compound & symmetry & case & method & remark & result & observed \\
\hline
LaYAl2O6 & Imm2, #44 & +0.8% axial strain in the [100] direction & GGA-PBEsol & - & calculated minimum direct band gap 4.095 eV & - \\
InGaB2As4 & P1, #1 & +0.75% isotropic strain within the (001) plane & GGA-PBEsol & doubtful: the gap is so narrow that the bands may be crossed or inverted & calculated minimum direct band gap 0.148 eV & - \\
C10H8BCl2N2 & P-1, #2 & 4 GPa & LDA & doubtful: the gap is so narrow that the bands may be crossed or inverted & calculated minimum direct band gap 0.230 eV & - \\
ScAl3S4F4 & P3m1 & on the lattice of Al3GaS4F4 & HSE06+D3 & - & calculated minimum direct band gap 4.888 eV; mh* (harmonic average over directions) 2.856 m_0; Hill-averaged shear modulus GH 12.34 GPa; Hill Young's modulus EH 32.92 GPa; elastic stiffness c11 81.81 GPa; elastic stiffness c12 35.61 GPa & - \\
3R-gallium selenide & - & 3 GPa & r2SCAN+D3(BJ) & - & calculated minimum direct band gap 1.445 eV & GaSe (R3m) at ambient pressure: band gap = 2.0 eV \\
C7H9N & C2/c, #15 & 3 GPa & MS0 & - & calculated minimum direct band gap 4.020 eV & - \\
Mg2Cd2SSe3 & P3m1, #156 & - & HSE & - & calculated minimum direct band gap 2.301 eV; Hill-averaged shear modulus GH 17.25 GPa; Hill Young's modulus EH 46.62 GPa; elastic stiffness c11 76.82 GPa; elastic stiffness c12 43.45 GPa; elastic stiffness c13 36.97 GPa & - \\
CH3Cl3Sn & Pnma & +3.6% shear strain between [001] and [010] & PBEsol+D3(BJ) & - & calculated minimum direct band gap 3.741 eV & - \\
open-framework silicon (Si24) & - & sheared by +2.25% between the [010] and [100] axes & SCC-DFTB (tight binding) & - & calculated minimum direct band gap 1.525 eV & unstrained Si (Cmcm): smallest direct gap = 1.51 eV (single crystal, optical absorption) \\
Hf2Sn3S2Se8 & P3m1 & - & HSE06+D3 & - & calculated minimum direct band gap 1.669 eV & - \\
Na2H16SO12 & P-1, #2 & +2.25% biaxial (001) strain at constant perpendicular cell length & DD-RSH-CAM & - & calculated minimum direct band gap 10.51 eV & - \\
KBiZr2O6 & R3, #146 & - & r²SCAN & - & calculated minimum direct band gap 3.967 eV & - \\
La2SnBr2 & R-3m & -2% biaxial strain in the (0001) plane & HSE06+D3 & - & calculated minimum direct band gap 0.659 eV; strain-induced change in total energy 6.250 meV/atom; average in-plane stress (tensile positive) -1.377 GPa & - \\
RbMgAuTe2 & Cmme & - & GGA-PBEsol & - & calculated minimum direct band gap 2.042 eV & - \\
barium ruthenate (BaRuO3) & P2_1/m, #11 & keeping the SrRuO3 lattice & HSE & - & calculated minimum direct band gap 1.463 eV; Hill-averaged shear modulus GH 77.42 GPa; Hill Young's modulus EH 206.0 GPa; VRH Poisson's ratio 0.331; longitudinal sound speed in the polycrystalline material 6.318 km/s; vt (polycrystal) 3.179 km/s & - \\
K2CuAgHf2Te6 & Amm2, #38 & - & HSE & - & calculated minimum direct band gap 0.395 eV; median ħω of optical transitions 3.591 eV & - \\
alpha-tetrathiafulvalene (C6H4S4) & P21/c & at 8 GPa & HLE17 & - & calculated minimum direct band gap 1.238 eV & - \\
Ca3SiO & Imma & +2% uniaxial strain along [100] & MS-B86bl & - & calculated minimum direct band gap 0.452 eV & unstrained Ca3SiO (Imma): band gap = 0.87 eV (powder, diffuse reflectance) \\
Ti3Pt4Bi4 & I-42m, #121 & -2% isotropic strain within the (100) plane & LDA & - & calculated minimum direct band gap 0.801 eV & - \\
Zn2SSe & R3m & - & PBEsol+D3 & - & calculated minimum direct band gap 1.357 eV & - \\
Cs2Cu2ZrTe4 & C222, #21 & - & B1WC & - & calculated minimum direct band gap 2.025 eV; median ħω of optical transitions 5.302 eV & - \\
Li2SrGeSe4 & I-42m, #121 & 1 GPa & HSE & - & calculated minimum direct band gap 2.237 eV; median ħω of optical transitions 6.657 eV & - \\
Na4AlGa3O8 & P1, #1 & keeping the Cu4AlGa3O8 lattice & GW (G₀W₀@HSE06) & - & calculated minimum direct band gap 6.775 eV & - \\
HgZn3Se3Te & P3m1, #156 & - & HISS & - & calculated minimum direct band gap 0.522 eV & - \\